Computed values

[r²SCAN] RuCuAl2 [#160]: volume = 13.8 Å³ per atom
[GGA-PBEsol] Sc4AlGaN2 [#187]: volume = 15.6 Å³ per atom
[AM05] CoCu2Sn2 [#187]: volume = 15.8 Å³ per atom
[PET-OMat-S (machine-learned potential)] Pd2Si3 [P63/mmc], +2.4% uniaxial strain along [0001]: volume = 16.2 Å³ per atom
[HSE06] Rb2Li2ThO4 [#12]: volume = 17.2 Å³ per atom
[GGA-PBEsol] Ag2CdSiS3Te [#8]: volume = 23.4 Å³ per atom
[r²SCAN] B19′ TiPd: volume = 15.5 Å³ per atom [lab value: TiPd (Pm-3m): volume 16.08 Å³/atom (diffraction)]
[PET-OMat-S (machine-learned potential)] W4Al3 [#139]: volume = 15.7 Å³ per atom